Calculated properties

| compound | symmetry | case | functional | remark | result | observed |
|---|---|---|---|---|---|---|
| MgZnTi2O6 | Cm | - | PBE | - | hole mass (harmonic mean over directions) 1.443 m_e | - |
| α-quartz SiO2 | - | biaxially strained by +2.25% in the (0001) plane, cell otherwise fixed | non-SCC DFTB (tight binding) | without LO-TO splitting | highest zone-center phonon 1189 cm-1 | unstrained SiO2 (P3221): highest zone-centre phonon 1157 cm⁻¹ (1.5 K, infrared reflectivity fit) |
| YHF | F-43m | pressure: 4 GPa | r²SCAN | - | volume 12.6 Å³/atom | - |
| GeTiO4 | Pmmm | - | HSE06 | - | calculated smallest direct gap 3.148 eV | - |
| cubic SrSnO3 | - | uniaxially strained by -1% along [111] | PBE0@PBE | - | calculated band gap 3.41 eV | SrSnO3 (Pnma): optical gap 3.88 eV (298 K, direct allowed transition, undoped, UV-visible absorption) |
| YB6 | Pm-3m | - | PBEsol | - | density 3.773 g/cm³; mean distance to the nearest neighbour 1.816 Å; lattice constant a 4.075 Å; mean distance from the Y site to its 24 nearest neighbours 2.993 Å | density 3.72 g/cm³ (288 K), a = 4.08 Å (CaB6 type) |
| LiBiTi2O6 | R3 | -1% biaxial strain in the (0001) plane | HSE06 | - | calculated band gap 3.94 eV | - |
| InAlN2 | P3m1 | uniaxially strained by -0.75% along [0001] | PBEsol | without LO-TO splitting | highest zone-center phonon 713 cm-1 | - |